Calculated properties

titanium molybdenum cobalt silicide (Ti₃MoCo₂Si₃) [Amm2] was studied in MACE-MPA-0 (machine-learned potential) (remark: without LO-TO splitting), where its highest Γ-point phonon frequency equals 405 cm^-1.
Within r²SCAN+D3(BJ), C₈H₂₈F₆N₂O₄V₂ [P1̄] (remark: without LO-TO splitting) is found to have a highest Γ-point phonon frequency of 3358 cm^-1.
Within rVV10, C10H6N2O4 [P-1] (at 3 GPa) (remark: without LO-TO splitting) is found to have a highest Γ-point phonon frequency of 3221 cm^-1.
Within r2SCAN, ZrGa12 [Fm-3m] (remark: without LO-TO splitting) is found to have a highest Γ-point phonon frequency of 322 cm^-1.
Within PET-OMat-S (machine-learned potential), CsMg₃ZnSbAs₂ [Pmm2] (remark: without LO-TO splitting) is found to have a highest Γ-point phonon frequency of 290 cm^-1.
BaZnGa₂Al intermetallic [I4̄m2] was studied in PET-MAD-S 1.6 (machine-learned potential) (remark: without LO-TO splitting), where its highest Γ-point phonon frequency equals 255 cm^-1.
cadmium aluminum oxide (CdAl₂O₄) [Imma] was studied in PBEsol (remark: without LO-TO splitting), where its highest Γ-point phonon frequency equals 713 cm^-1.
Si₃GeSn₂ [P3m1] was studied in MACE-MPA-0 (machine-learned potential) (remark: without LO-TO splitting), where its highest Γ-point phonon frequency equals 403 cm^-1.
Measurements on SiC (F-43m) find a highest zone-centre phonon of 797.5 cm⁻¹ (3C (zinc blende), 292 K, FTIR reflectance). Within AM05, 3C-SiC (remark: without LO-TO splitting) is found to have a highest Γ-point phonon frequency of 789 cm^-1.
Ti₂Fe₇ intermetallic [Fmmm] was studied in PET-OMat-S (machine-learned potential) (remark: without LO-TO splitting), where its highest Γ-point phonon frequency equals 408 cm^-1.
When SiSe2 (Ibam) is measured, the highest zone-centre phonon is 515 cm⁻¹ (bulk chain structure of edge-sharing tetrahedra, Raman). Within rev-vdW-DF2, orthorhombic SiSe₂ (remark: without LO-TO splitting) is found to have a highest Γ-point phonon frequency of 484 cm^-1.
yttrium gallium aluminum nitride (Y₄GaAlN₆) [C2/m] was studied in PET-OMat-S (machine-learned potential) (remark: without LO-TO splitting), where its highest Γ-point phonon frequency equals 595 cm^-1.
Within PET-OMat-S (machine-learned potential), AuCu₂In₂ intermetallic [I4mm] (remark: without LO-TO splitting) is found to have a highest Γ-point phonon frequency of 174 cm^-1.
Zr₃Pd₃Al₂Ga intermetallic [Amm2] was studied in MACE-MPA-0 (machine-learned potential) (remark: doubtful: it relaxed to a cell whose proportions differ from the given one's by over 8%; without LO-TO splitting), where its highest Γ-point phonon frequency equals 284 cm^-1.
InYPo2 [R-3m] was studied in PET-MAD-S 1.6 (machine-learned potential) (remark: without LO-TO splitting), where its highest Γ-point phonon frequency equals 159 cm^-1.
Within PBEsol, Cr₇Ni intermetallic [Im3̄m] (remark: doubtful; without LO-TO splitting) is found to have a highest Γ-point phonon frequency of 347 cm^-1.
Within SevenNet-0 (machine-learned potential), Y₃Ni₂AgAl₃ intermetallic [P6̄2m] (remark: without LO-TO splitting) is found to have a highest Γ-point phonon frequency of 256 cm^-1.
Within MACE-MPA-0 (machine-learned potential), strontium vanadium oxide (SrV₁₀O₁₅) [Cmce] (+3% axial strain along [010] at fixed cross-section) (remark: doubtful: it relaxed to a cell whose proportions differ from the given one's by over 8%; without LO-TO splitting) is found to have a highest Γ-point phonon frequency of 505 cm^-1.
titanium zirconium oxide (Ti₃ZrO) [Pm3̄m] was studied in PBEsol (remark: without LO-TO splitting), where its highest Γ-point phonon frequency equals 507 cm^-1.
YTaGa intermetallic [P4/nmm] was studied in PET-MAD-S 1.6 (machine-learned potential) (remark: without LO-TO splitting), where its highest Γ-point phonon frequency equals 185 cm^-1.
Within PET-OMAD-S (machine-learned potential), PdCu₄ intermetallic [Immm] (remark: without LO-TO splitting) is found to have a highest Γ-point phonon frequency of 234 cm^-1.
Within PBEsol, TiNi₂Pt intermetallic [P4/mmm] (remark: without LO-TO splitting) is found to have a highest Γ-point phonon frequency of 245 cm^-1.
MnRh₂In intermetallic [P4/mmm] was studied in PBEsol (remark: without LO-TO splitting), where its highest Γ-point phonon frequency equals 248 cm^-1.
CuZnTe2 [P3m1] was studied in SevenNet-l3i5 (machine-learned potential) (remark: without LO-TO splitting), where its highest Γ-point phonon frequency equals 166 cm^-1.
Ta₆GeSb [Pm3̄] was studied in MACE-MPA-0 (machine-learned potential) (remark: without LO-TO splitting), where its highest Γ-point phonon frequency equals 158 cm^-1.
C6H22F4N2Sn [P-1] was studied in rVV10 (remark: without LO-TO splitting), where its highest Γ-point phonon frequency equals 3095 cm^-1.
AuCuZn₂ intermetallic [Pmmn] was studied in r2SCAN (remark: without LO-TO splitting), where its highest Γ-point phonon frequency equals 200 cm^-1.
calcium magnesium hafnium carbide (CaMg₂Hf₉C₃) [P3̄m1] was studied in MACE-MPA-0 (machine-learned potential) (remark: without LO-TO splitting), where its highest Γ-point phonon frequency equals 462 cm^-1.
ScPt2Pb [Cmcm] was studied in PBEsol (remark: without LO-TO splitting), where its highest Γ-point phonon frequency equals 247 cm^-1.
LaBi₂ intermetallic [Cmmm] was studied in SevenNet-l3i5 (machine-learned potential) (remark: without LO-TO splitting), where its highest Γ-point phonon frequency equals 105 cm^-1.
Sc₄AgNi₂Zn intermetallic [R3̄m] was studied in PBEsol (remark: without LO-TO splitting), where its highest Γ-point phonon frequency equals 245 cm^-1.
Within vdW-DF-cx, Ta₃Ni intermetallic [Pm3̄n] (remark: without LO-TO splitting) is found to have a highest Γ-point phonon frequency of 273 cm^-1.